CeAu2Si2 (I4/mmm): theory against experiment

### Lattice constant a
| source | value | notes |
|---|---|---|
| DFT-PBEsol | 4.262 Å | calculated |
| experiment | 4.301 Å | diffraction |
| experiment | 4.326 Å | ThCr2Si2 type, X-ray powder diffraction |